formula	symmetry	case	experimental value	functional	result
Y3CuAl3Ge2	No. 189	-	-	r2SCAN meta-GGA	K_0 88 GPa
GdCu4In	No. 216	-	-	r2SCAN meta-GGA	mean atomic volume 16 Å³/atom
Cu3TiO4	No. 2	-	-	r2SCAN meta-GGA	mean atomic volume 12 Å³/atom
AgHgVO4	No. 5	-	volume = 14.04 Å³/atom (293 K, diffraction)	DFT (PBE)	mean atomic volume 15 Å³/atom
Fe2Ru(CN)6	No. 162	nonmagnetic calculation	-	r2SCAN meta-GGA	formation enthalpy 0.4 eV atom⁻¹
Cs2NaGaF6	No. 225	-	-	DFT (PBE)	magnetic moment per atom 0.0 μ_B/atom
Cs3BaF5	No. 10	-	-	r2SCAN meta-GGA	formation enthalpy -3.2 eV atom⁻¹
Rb3La2AuO4	No. 166	-	-	r2SCAN meta-GGA	formation enthalpy -2.3 eV atom⁻¹